Calculated properties

Compound  Symmetry  System  Method  Theoretical widest gap near the Fermi level [eV]  Theoretical gap between filled and empty levels [eV]  experiment
YSc3In2N6  P3m1  S substituting for N (site 1 of 6), 1 in 24  N12  0.420  0.000  -
F1 N1 Th1  R3̄m  -  GGA-PBEsol  2.194  2.194  band gap = 3.0 eV (approximate experimental value)